First-principles data

formula & symmetry & functional & result & experiment \\
\hline
full-Heusler GaVCo$_{2}$ & - & MS2 & cell parameter a 5.712 angstrom & a = 5.779 Å (Heusler) \\
NH4Cl & P-43m & AM05 & cell parameter a 3.839 angstrom & - \\
Y$_{5}$Si$_{3}$ & P6$_{3}$/mcm, No. 193 & DFT (PBEsol) & cell parameter a 8.375 angstrom; c 6.287 angstrom & a = 8.4, c = 6.3 Å (D8_8) \\
stibnite antimony sulfide & Pnma, No. 62 & vdW-DF-cx & cell parameter a 11.227 angstrom; lattice parameter b 3.846 angstrom; c 10.979 angstrom & a = 11.314, b = 3.837, c = 11.234 Å (X-ray diffraction, on the paper's own axes) \\
CdHgSBr & Cmmm, No. 65 & DFT-LDA & cell parameter a 9.440 angstrom; lattice parameter b 16.043 angstrom; c 5.326 angstrom & - \\
gallium antimonide & - & r2SCANh & cell parameter a 6.117 angstrom & a = 6.096 Å (zincblende, 300 K) \\
Cs2Ge3Se8Zn & P212121 & revPBE+D3 & cell parameter a 7.565 angstrom; lattice parameter b 12.277 angstrom; c 17.625 angstrom & a = 7.576, b = 12.619, c = 17.654 Å (293 K, diffraction, on the paper's own axes) \\
Zn$_{3}$P$_{2}$S$_{8}$ & P$\bar{4}$n2, No. 118 & DFT (PBE) & cell parameter a 7.918 angstrom; c 9.192 angstrom & a = 7.823, c = 9.053 Å (diffraction) \\
chalcopyrite AgAlSe2 & I-42d & vdW-DF3-opt2 & cell parameter a 5.983 angstrom; c 11.001 angstrom & a = 5.968 Å \\
YAl2 & Fd-3m & revTPSS & cell parameter a 7.829 angstrom & a = 7.86 Å (MgCu2 type (C15)) \\
Ni3Sn4 & C2/m & DFT (PBE) & cell parameter a 12.306 angstrom; lattice parameter b 4.099 angstrom; c 5.272 angstrom; β 105.06 deg & a = 12.214, b = 4.06, c = 5.219 Å (diffraction, on the paper's own axes) \\
LiNb3O8 & P21/c & r2SCAN meta-GGA & cell parameter a 7.492 angstrom; lattice parameter b 5.025 angstrom; c 15.329 angstrom; β 107.31 deg & a = 7.456 Å (powder X-ray diffraction, on the paper's own axes) \\
PbVO$_{5}$SeF & Pbca, No. 61 & revPBE & cell parameter a 8.502 angstrom; lattice parameter b 13.915 angstrom; c 10.240 angstrom & a = 8.147, b = 13.026, c = 9.812 Å (293 K, diffraction, on the paper's own axes) \\
C15 Pt$_{2}$Nd & - & HSE06 hybrid DFT & cell parameter a 7.738 angstrom & a = 7.694 Å (diffraction) \\
lacunar spinel V$_{4}$AlS$_{8}$ & F$\bar{4}$3m, No. 216 & BLYP & cell parameter a 9.934 angstrom & a = 9.656 Å (X-ray powder diffraction) \\
GaTb$_{4}$SbS$_{9}$ & Aea2, No. 41 & SCAN & cell parameter a 13.498 angstrom; lattice parameter b 13.841 angstrom; c 14.093 angstrom & a = 13.53, b = 13.85, c = 14.05 Å (293 K, diffraction, on the paper's own axes) \\
cesium silver bismuth chloride double perovskite & - & vdW-DF-cx & cell parameter a 10.719 angstrom & a = 10.793 Å (cubic double perovskite, single crystal, 298 K, single-crystal X-ray diffraction) \\
tantalum(V) nitride & Cmcm, No. 63 & RPBE & cell parameter a 3.920 angstrom; lattice parameter b 10.356 angstrom; c 10.396 angstrom & a = 3.886, b = 10.212, c = 10.262 Å (diffraction, on the paper's own axes) \\
Cr$_{2}$K$_{3}$P$_{3}$S$_{12}$ & P2$_{1}$/c, No. 14 & vdW-DF2 & cell parameter a 9.967 angstrom; lattice parameter b 12.291 angstrom; c 19.996 angstrom; β 114.21 deg & - \\
In$_{2}$Li$_{2}$GeS$_{6}$ & Cc, No. 9 & HSE06 hybrid DFT & cell parameter a 12.311 angstrom; lattice parameter b 7.186 angstrom; c 12.256 angstrom; β 109.96 deg & a = 12.165, b = 7.084, c = 12.131 Å (single crystal, 296 K, single-crystal diffraction, on the paper's own axes) \\
yttrium orthoaluminate & Pnma, No. 62 & r2SCANh & cell parameter a 5.313 angstrom; lattice parameter b 7.358 angstrom; c 5.169 angstrom & a = 5.329, b = 7.37, c = 5.178 Å (single crystal, single-crystal X-ray diffraction, on the paper's own axes) \\
InCsCl$_{3}$ & I4/m, No. 87 & LAK & cell parameter a 17.144 angstrom; c 11.176 angstrom & - \\
rock-salt rubidium chloride & Fm$\bar{3}$m, No. 225 & optB86b-vdW & cell parameter a 6.557 angstrom & a = 6.581 Å (298 K) \\
dysprosium(III) sulfide & Pnma, No. 62 & PBE+D3 & cell parameter a 7.210 angstrom; lattice parameter b 3.849 angstrom; c 15.014 angstrom & a = 7.282, b = 3.878, c = 15.14 Å (295 K, powder X-ray diffraction, on the paper's own axes) \\